Simulation summary

TbAl2C2H (R-3m, No. 166) by r²SCAN → average volume per atom 12.4 Å^3/atom
half-Heusler TiRuSb (F-43m) by r²SCAN → average volume per atom 19.2 Å^3/atom
ThHfAsTe2 (Cmcm, No. 63) by r²SCAN → average volume per atom 27.8 Å^3/atom
strontium magnesium pyrophosphate (P2_1, No. 4) by r²SCAN+rVV10 → average volume per atom 12.6 Å^3/atom [measured: SrMgP2O7 (P21/c): volume = 12.72 Å³/atom (293 K, diffraction)]
TbAsS (Cmce, No. 64) by r²SCAN → average volume per atom 20.9 Å^3/atom
reidite-type hafnium silicate by r²SCAN+rVV10 → average volume per atom 9.7 Å^3/atom [measured: HfSiO4 (I41/amd): volume = 10.73 Å³/atom (diffraction)]
BaNiSi (Pnma, No. 62) by r²SCAN → average volume per atom 24.7 Å^3/atom
LaScSb (P4/nmm, No. 129) by r²SCAN+rVV10 → average volume per atom 28.4 Å^3/atom
Ac2Pt (Pnma, No. 62) by r²SCAN → average volume per atom 32.9 Å^3/atom
HfSi2PoO8 (I-4, No. 82) by r²SCAN → average volume per atom 10.4 Å^3/atom
iron oxychloride (P-3m1, No. 164) by r²SCAN+rVV10 → average volume per atom 16.0 Å^3/atom [measured: FeOCl (Pmmn): volume = 16.47 Å³/atom (diffraction)]
BaSn(BO3)2 (R-3, No. 148) by r²SCAN → average volume per atom 12.9 Å^3/atom
Ca3NF3 (Pm-3m, No. 221) by r²SCAN+rVV10 → average volume per atom 15.4 Å^3/atom
zinc cobaltite (Fd-3m, No. 227) by r²SCAN+U → average volume per atom 9.4 Å^3/atom
PtZn (Pm-3m) by GGA-PBE → average volume per atom 14.6 Å^3/atom [measured: PtZn (P4/mmm): volume = 14.40 Å³/atom (diffraction)]
KHf2Se4 (P2/m, No. 10) by GGA-PBE → average volume per atom 28.8 Å^3/atom
Rb2CdSiO4 (C222_1, No. 20) by r²SCAN → average volume per atom 17.3 Å^3/atom
Cs2PtTe2 (Immm, No. 71) by rev-vdW-DF2 → average volume per atom 37.6 Å^3/atom
KCoO2 (P4/nmm) by r²SCAN+U → average volume per atom 14.3 Å^3/atom [measured: volume = 14.36 Å³/atom (diffraction)]
La3SnN (Pm-3m, No. 221) by r²SCAN → average volume per atom 26.7 Å^3/atom
CeAgSi (P-62m, No. 189) by r²SCAN → average volume per atom 21.9 Å^3/atom
CuBeBr3 (C2/m, No. 12) by r²SCAN+rVV10 → average volume per atom 24.2 Å^3/atom
Li2PtPb (F-43m, No. 216) by r²SCAN+rVV10 → average volume per atom 16.6 Å^3/atom
ThOCl2 (R3m, No. 160) by r²SCAN+rVV10 → average volume per atom 22.7 Å^3/atom